First-principles data

Crystal  Space group  System  Functional  Remark  Result  expt.
RbIO3  R3m  -  AM05  -  calculated band-gap energy 2.85 eV  optical gap = 4.0 eV (at an unstated temperature)
ZnTl2SnAs4  I-42m  on the lattice of ZnIn2SnAs4  DFT (PBEsol)  -  softest optical mode frequency at q = 0 (negative if unstable) 33.71 cm-1  -
tetragonal BaRh2GeAs  I4mm  -  vdW-DF2  without LO-TO splitting  ω_max(Γ) 212 cm-1  -
Be4Te3Se  Amm2  -  r²SCAN+D3(BJ)  -  formation energy from the elements -0.46 eV/atom  -
tetragonal Zn2SnSe4  I-4  -  DFT (PBEsol)  -  formation energy from the elements -0.50 eV/atom  -
tetragonal ordered PbS0.2Se0.6Te0.2  I4mm  uniaxial strain ∥ [001]: -2.25%  DFT (r2SCAN)  -  calculated band-gap energy 0.53 eV  -
monoclinic ordered Ga0.25Al0.75P0.75As0.25  Pm  -  DFT (PBEsol)  without LO-TO splitting  ω_max(Γ) 429 cm-1  -
tetragonal CaZn4Te5  I-4m2  -  DFT (r2SCAN)  -  mass per unit volume 4.993 g/cc; mean nearest-neighbour distance 2.698 angstrom; cell length a 4.400 angstrom; cell parameter along the c axis 32.29 angstrom; average nearest-neighbor distance at the 4-coordinate Te site 2.735 angstrom  -
SnIn2GeN4  I-42m  -  hybrid DFT (HSE06)  -  V/N 15.0 A^3/atom  -
hexagonal SrPdSb  P-6m2  uniaxially strained by +3% along [1-100], zero transverse strain  rev-vdW-DF2  doubtful  strain energy Es 8.712 meV per atom  -
rhombohedral Ba4MgS5  R-3m  lattice parameters set to Ba4MgSe5 values  DSH  -  calculated Eg (direct) 3.890 eV  -
tetragonal Ti5Pd  P4/mmm  -  hybrid DFT (HSE06)  -  softest optical mode frequency at q = 0 (negative if unstable) 83.45 cm-1  -
orthorhombic ReTiB2  Amm2  -  SOGGA11  -  V/N 10.4 A^3/atom  -
Nb2Pt  I4/mcm  at 6 GPa  DFT (r2SCAN)  -  calculated band-gap energy 0.00 eV  Nb2Pt (P42/mnm) at ambient pressure: band gap = 0 eV (a metal, no gap)
LaAg4  I4/mmm  -  r²SCAN+D4+SOC  -  DOS near EF (about ±0.2 eV) 0.413 states/eV per atom  -
cubic Ca2AlTaO6  Fm-3m  -  r²SCAN+D3(BJ)  -  softest optical mode frequency at q = 0 (negative if unstable) -199.9 cm-1; direction-averaged optical dielectric constant 4.026; long-wavelength refractive index n∞ averaged over polarisation directions 2.006; linear birefringence (e-ray index minus o-ray index) 0.000  -
tetragonal CaWS4  I4_1/a  -  DFT (r2SCAN)  without LO-TO splitting  ω_max(Γ) 478 cm-1  -
Ta2NbMoP4  P3m1  -  vdW-DF3-opt1  -  formation energy from the elements -0.91 eV/atom  -
triclinic CsSnGaF6  P1  uniaxial strain ∥ [001]: -3.6%  SG4  -  strain energy Es 1.785 meV per atom; longitudinal stress in uniaxial tension (+) or compression (−) -0.489 GPa  -
tetragonal SiS2  I-42d  -  MS2  -  V/N 22.5 A^3/atom  volume = 21.34 Å³/atom (diffraction)
Li3VSe4  P-43m  -  PET-OMat-S (machine-learned potential)  -  formation energy from the elements -0.98 eV/atom  -
monoclinic CuSn2  C2/m  lattice parameters set to AgSn2 values  hybrid DFT (HSE06)  -  calculated band-gap energy 0.00 eV  -
PtNiSi2  P4mm  -  DFT (r2SCAN)  -  cell length a 3.287 angstrom; cell parameter along the c axis 4.831 angstrom; mass per unit volume 9.860 g/cc; mean nearest-neighbour distance 2.345 angstrom  -
tetragonal ordered GeS0.4Se0.6  I4/mmm  -  DFT (r2SCAN)  -  softest optical mode frequency at q = 0 (negative if unstable) -142.5 cm-1  -